{"formula": "neodymium oxyfluoride", "sg": "P4/nmm", "xc": "r2SCAN", "average volume per atom [Å3/atom]": 13, "experiment": "NdOF (R-3m): volume = 14.74 Å³/atom (diffraction)"}
{"formula": "GaKS₄Sn", "sg": "I4̄", "case": "biaxially strained by -1.5% in the (001) plane", "xc": "LDA", "average volume per atom [Å3/atom]": 26}
{"formula": "InGaSb2Se2", "sg": "Pm", "xc": "LDA", "average volume per atom [Å3/atom]": 30}
{"formula": "cadmoselite (cadmium selenide)", "case": "uniaxial strain ε = +1.5% along [112̄0]", "xc": "MS-B86bl", "average volume per atom [Å3/atom]": 30, "experiment": "unstrained CdSe (P63mc): volume = 28.05 Å³/atom (diffraction)"}
{"formula": "MgSSeZn", "sg": "P6₃mc", "case": "at 2 gigapascals", "xc": "PET-OMat-S (machine-learned potential)", "average volume per atom [Å3/atom]": 23}
{"formula": "Nb2O5", "sg": "C2/m", "case": "+0.8% uniaxial strain along [100]", "xc": "r²SCAN+rVV10", "remark": "doubtful: it relaxed to a cell whose proportions differ from the given one's by over 8%", "average volume per atom [Å3/atom]": 17, "experiment": "unstrained Nb2O5 (C2/m): volume = 14.64 Å³/atom (diffraction)"}
{"formula": "CdMgMn₄Te₆", "sg": "P3m1", "xc": "PBEsol", "remark": "not the ground state", "average volume per atom [Å3/atom]": 32}
{"formula": "rock-salt SrO", "sg": "Fm-3m", "case": "+2.4% biaxial strain in the (110) plane", "xc": "r2SCAN", "average volume per atom [Å3/atom]": 18, "experiment": "unstrained SrO (Fm-3m): volume = 17.18 Å³/atom (diffraction)"}
{"formula": "BF₄H₃O", "sg": "P1̄", "case": "at 1.5 gigapascals", "xc": "PET-OMAD-S+D3(BJ) (machine-learned potential)", "average volume per atom [Å3/atom]": 9, "experiment": "BF4H3O (P-1) at ambient pressure: volume = 9.84 Å³/atom (diffraction)"}
{"formula": "copper selenophosphate", "sg": "I4̄2m", "xc": "HSE06", "average volume per atom [Å3/atom]": 21, "experiment": "Cu3PSe4 (Pmn21): volume = 20.39 Å³/atom (diffraction)"}
{"formula": "HfSc3Ir2", "sg": "Fmm2", "xc": "SevenNet-0 (machine-learned potential)", "average volume per atom [Å3/atom]": 20}
{"formula": "MnP-type WP", "sg": "Pnma", "xc": "PBEsol", "average volume per atom [Å3/atom]": 14, "experiment": "volume = 14.39 Å³/atom (diffraction)"}